When trigonal PbSiC$_2$ (space group P3m1, #156) is calculated with GW (G0W0 from PBEsol), the calculated band gap is 0.82 eV.
When Pb2InTaO6 (space group I4/m) is calculated with HSE06@PBE, the calculated band gap is 3.37 eV.
When BiAlO3 (space group R3m) (-3% biaxial strain in the (0001) plane, other dimensions held) is calculated with HSE06@PBE, the calculated band gap is 3.91 eV.
When rock-salt lithium bromide is calculated with PBE0, the calculated band gap is 6.99 eV. In the lab, it shows a band gap of 7.6 eV (NaCl structure).
When tetragonal ordered Hf$_{0.5}$Zr$_{0.5}$Zn$_3$ (space group I4mm, #107) is calculated with RPBE, the calculated band gap is 0.00 eV.
We ran PBE+D3(BJ) on Zn₃SSeTe (space group P3m1) ((0001) plane strained biaxially by +1.5%) and found that its calculated band gap is 0.48 eV.
When cubic cesium hexabromoplatinate (space group Fm$\bar{3}$m, #225) (on the lattice of Cs2PtCl6) is calculated with r2SCAN, the calculated band gap is 1.33 eV. Experiment gives unstrained Cs2PtBr6 (Fm-3m) an optical gap of 1.88 eV (powder).
We ran PBEsol on CuSe (space group Cmcm) (-1.6% biaxial strain in the (001) plane) and found that its calculated band gap is 0.00 eV.
When wurtzite aluminum arsenide (space group P6$_3$mc, #186) is calculated with RPBE, the calculated band gap is 1.71 eV. Experiment gives AlAs (zinc blende, F-43m) a band gap of 2.15 eV (300 K, indirect).
We ran PBEsol+D3 on Mg4SSeTe2 (space group P-42m) and found that its calculated band gap is 1.76 eV.
We ran RPBE on tetragonal CoPtAl$_2$ (space group P4/mmm, #123) (+2% biaxial strain in the (001) plane, other dimensions held) and found that its calculated band gap is 0.00 eV.
We ran revPBE on Ba2AlTaO6 (space group P4/mmm) and found that its calculated band gap is 0.90 eV.